Computed values

When Sc4GeSe3 (space group P2/c) is calculated with PBEsol, the mean atomic volume is 19.8 A^3/atom.
We ran PBEsol on C15 NbCo2 (space group Fd-3m) (-3% uniaxial strain along [001]) and found that its mean atomic volume is 12.1 A^3/atom. Measurements on unstrained NbCo2 (Fd-3m) find a volume of 12.95 Å³/atom (diffraction).
When InAu2Sb (space group P4/mmm) is calculated with PBEsol, the mean atomic volume is 22.4 A^3/atom.
When orthorhombic Pb3CdSe4 (space group Amm2) is calculated with GFN1-xTB (tight binding), the mean atomic volume is 25.8 A^3/atom.
We ran PBEsol on La4As2SSe2 (space group C2/m) (+2% uniaxial strain along [010]) and found that its mean atomic volume is 27.4 A^3/atom.
We ran r2SCAN on orthorhombic NpBi2 (space group Cmce) and found that its mean atomic volume is 31.3 A^3/atom.
When monoclinic FeBi2F8 (space group C2/m) (+1% isotropic strain within the (001) plane) is calculated with PBEsol, the mean atomic volume is 14.6 A^3/atom.
When trigonal Cd4Hg2S5Se (space group P3m1) is calculated with r2SCAN, the mean atomic volume is 26.3 A^3/atom.
We ran PBEsol on orthorhombic ZrFe5B2 (space group Immm) (ferromagnetic configuration) and found that its mean atomic volume is 10.7 A^3/atom.
We ran LDA on AgInTeS (space group I212121) and found that its mean atomic volume is 27.5 A^3/atom.
We ran PET-OMat-S+D3(BJ) (machine-learned potential) on COS (space group R3m) (+1% biaxial strain in the (10-10) plane) and found that its mean atomic volume is 21.7 A^3/atom.
We ran PET-OMAD-S (machine-learned potential) on orthorhombic ScNiAl2 (space group Cmcm) (+3.6% uniaxial strain parallel to [100]) and found that its mean atomic volume is 15.8 A^3/atom.